cubic Hf₂TcRu (Fm3̄m)
functional: r2SCAN
computed band gap Eg: 0.00 eV

orthorhombic CaCdO₂ (Pnma)
functional: HSE06
computed band gap Eg: 2.03 eV
experiment: Cd0.5Ca0.5O (alloy, Fm-3m): optical gap = 2.83 eV

rhombohedral Mg₁₆Sn₁₅O₄₅(NO₃) (R3)
functional: r2SCANh
computed band gap Eg: 2.85 eV

monoclinic Ra₃Sn₂S₇ (P2₁/c)
functional: r2SCAN+rVV10
computed band gap Eg: 2.58 eV

monoclinic Bi₁₂Sc₁₁AlO₄₈ (C2)
functional: r2SCANh
computed band gap Eg: 2.41 eV

tetragonal CuIn₂AsTe₂ (I4̄m2)
functional: HSE06
computed band gap Eg: 0.60 eV

triclinic Zn₁₆RuSi₁₅O₄₈ (P1)
functional: HSE06
computed band gap Eg: 2.70 eV

BiScO3 (R3c)
functional: HSE06
computed band gap Eg: 4.22 eV

lakargiite (CaZrO₃)
functional: r2SCAN0
computed band gap Eg: 6.85 eV

tetragonal BaTi₂As₂O (P4/mmm)
functional: r2SCAN
computed band gap Eg: 0.00 eV

trigonal Ca₄Ta₂O₉ (P3̄c1)
functional: r2SCAN
computed band gap Eg: 5.08 eV

Tl2CdGeS4 (I-42m)
functional: HSE06 with spin-orbit coupling
computed band gap Eg: 1.25 eV

rhombohedral ordered SrSe₀.₅S₀.₅ (R3̄m)
functional: HSE06
computed band gap Eg: 3.16 eV

trigonal Sr₅Ta₄O₁₅ (P3̄m1)
functional: HSE06
computed band gap Eg: 4.57 eV
experiment: band gap = 4.75 eV (hexagonal, powder)

trigonal Ba₇SrTa₃₂O₈₈ (P312)
functional: HSE06
computed band gap Eg: 5.01 eV

Pd2SnSb (P-6m2)
functional: r2SCAN+rVV10
computed band gap Eg: 0.00 eV

monoclinic Hf₂NbC₂ (C2/c)
functional: r2SCAN
computed band gap Eg: 0.00 eV

tetragonal Y₂Ge₂O₇
functional: HSE06
computed band gap Eg: 5.87 eV

rhombohedral InSiSe₃ (R3̄)
functional: HSE06
computed band gap Eg: 1.74 eV

monoclinic BaFeTeO₆ (C2)
functional: r2SCANh
computed band gap Eg: 1.74 eV

monoclinic Hg₃O₂Cl₂ (P2₁/c)
functional: DD-r2SCANH with spin-orbit coupling
computed band gap Eg: 1.67 eV

tetragonal Ag₃BiTe₄ (I4̄2m)
functional: HSE06
computed band gap Eg: 0.00 eV

tetragonal Zn₃P₂S₈ (I4̄m2)
functional: an optimally tuned hybrid with spin-orbit coupling
computed band gap Eg: 2.79 eV
experiment: Zn3P2S8 (P-4n2): band gap = 3.12 eV (optical)

Ag2HgGeTe3S (Cm)
functional: HSE06 with spin-orbit coupling
computed band gap Eg: 0.60 eV